Simulation summary

DFT (r2SCAN) predicts that hexagonal PtPb has a calculated VBM–CBM gap of 0.0 eV.
G0W0 with spin-orbit coupling predicts that monoclinic Hf(TeO3)2 (P21/c, #14) has a calculated VBM–CBM gap of 5.2 eV.
r²SCANh predicts that monoclinic LuAu2ScSe4 (P21/c, #14) has a calculated VBM–CBM gap of 2.3 eV.
hybrid DFT (HSE06) predicts that YMg5Al9C10 (P1) has a calculated VBM–CBM gap of 2.2 eV.
hybrid DFT (HSE06) predicts that TiSn4S6 (Cc) has a calculated VBM–CBM gap of 2.1 eV.
r²SCAN+rVV10 gives hexagonal SrPtSb (P-6m2, #187) a calculated VBM–CBM gap of 0.0 eV.
hybrid DFT (HSE06) gives rhombohedral MgSi8C8 (R-3m, #166) a calculated VBM–CBM gap of 2.7 eV.
hybrid DFT (HSE06) predicts that rhombohedral CaMg4O5 (R-3m, #166) has a calculated VBM–CBM gap of 6.0 eV.
hybrid DFT (HSE06) gives monoclinic CsTlZnSiTe4 (C2/c, #15) a calculated VBM–CBM gap of 2.0 eV.
hybrid DFT (HSE06) predicts that monoclinic Sb3AsO6 (P21, #4) has a calculated VBM–CBM gap of 4.2 eV.
hybrid DFT (HSE06) gives orthorhombic GaAlN2 (Pmc21, #26) a calculated VBM–CBM gap of 4.4 eV.
G0W0 with spin-orbit coupling predicts that cubic La3Ga5O12 (Ia-3d, #230) has a calculated VBM–CBM gap of 5.3 eV.
HSE06+D3 predicts that orthorhombic BaBiO2I (Cmcm, #63) has a calculated VBM–CBM gap of 4.0 eV.
DD-r²SCANH with spin-orbit coupling gives rhombohedral LaAlO3 (R-3c) a calculated VBM–CBM gap of 6.2 eV. In experiments on LaAlO3 (R-3c), the band gap is 5.6 eV (single crystal, optical measurement).
r²SCAN+U gives monoclinic Ni17O24 (P2/m, #10) a calculated VBM–CBM gap of 0.3 eV.
DFT (r2SCAN) predicts that cubic V7CrFe8Sb8 (F-43m, #216) has a calculated VBM–CBM gap of 0.0 eV.
HSE06+D3 gives tetragonal Sn(BF4)2 (I4/m, #87) a calculated VBM–CBM gap of 7.3 eV.
hybrid DFT (HSE06) gives half-Heusler HfIrSb (F-43m, #216) a calculated VBM–CBM gap of 1.7 eV.
hybrid DFT (HSE06) gives NaZnAs (P4/nmm) a calculated VBM–CBM gap of 1.1 eV.
hybrid DFT (HSE06) gives 2H-BaCoO3 (P63/mmc, #194) a calculated VBM–CBM gap of 2.6 eV.
hybrid DFT (HSE06) gives orthorhombic RuONCl3 (Cmcm, #63) a calculated VBM–CBM gap of 3.1 eV.
hybrid DFT (HSE06) gives trigonal CaMgAl4C4 (P-3m1, #164) a calculated VBM–CBM gap of 1.7 eV.
DFT-LDA predicts that trigonal Rb2BaCu (P-3m1, #164) has a calculated VBM–CBM gap of 0.0 eV.
TASK predicts that trigonal WAs2Te2 (P3m1, #156) has a calculated VBM–CBM gap of 0.9 eV.